Calculated properties

GGA-PBEsol predicts that ordered Cd₀.₂Hg₀.₄Zn₀.₄S in I-4m2 has an elastic Debye temperature of 226.3 K.
PET-OMat-S (machine-learned potential) gives Ta₂CuSb₃ in P-4m2 (remark: without LO-TO splitting) a highest zone-center phonon of 191 cm⁻¹.
TM gives AlVC₂ in P3m1 a density of states within about 0.2 eV of the Fermi level of 0.347 states/eV per atom and a mean Fermi velocity of 3.395 10⁵ m/s.
r²SCAN predicts that AlNaGeO₄ in I-4 (fixed NaGaGeO₄ cell) has a static dielectric constant of 6.
r²SCAN predicts that Al₃P₂As in P3m1 (uniaxially strained by -0.75% along [1-100]) (remark: without LO-TO splitting) has a highest zone-center phonon of 445 cm⁻¹.
r²SCAN gives RuTaN in P4/nmm a density of states within about 0.4 eV of the Fermi level of 0.569 states/eV per atom and a highest zone-centre vibration of the computed cell of 594.9 cm⁻¹.
GGA-PBEsol gives Cd4MgTe5 in R-3m a bulk modulus of 55 GPa.
HSE gives Mg4HgSSe4 in R3m a density of 4.088 g/cm³, a mean distance to the nearest neighbour of 2.552 Å, a lattice constant a of 4.206 Å, a lattice constant c of 51.37 Å and a mean distance from the Mg site to its 4 nearest neighbours of 2.558 Å.
As measured, unstrained AgGaO2 (3-layer polytype, R-3m) has a band gap of 2.5 eV (powder, diffuse reflectance). HSE gives α-silver gallium oxide (uniaxially strained by +1% along [11-20]) a computed band gap of 2.0 eV.
LDA (VWN) predicts that GdHBr₂ in P6₃/mmc has a largest spin moment on one atom of 6.953 μB.
r²SCAN predicts that Co₅AlTa₂ in C222 (uniaxially strained by +2.4% along [100]) has a density of states within about 0.2 eV of the Fermi level of 0.545 states/eV per atom, a spin polarisation near the Fermi level of -33.94 %, a largest spin moment on one atom of 1.606 μB, an energy relative to the unstrained cell of 5.001 meV/atom and a uniaxial stress, positive in tension of 5.555 GPa.
When Zn2SiO4 (Pnma) is measured, a = 10.29, b = 6.671, c = 5.069 Å (synchrotron powder XRD, on the paper's own axes). When Zn2SiO4 (willemite, R-3) is measured, the density is 4 g/cm³ (specific gravity of mineral). r²SCAN gives zinc silicate-III a lattice constant a of 10.28 Å, a lattice constant b of 6.657 Å, a lattice constant c of 5.064 Å, a density of 4.272 g/cm³, a mean distance to the nearest neighbour of 1.723 Å and a shortest distance from O to its first shell of neighbours of 1.628 Å.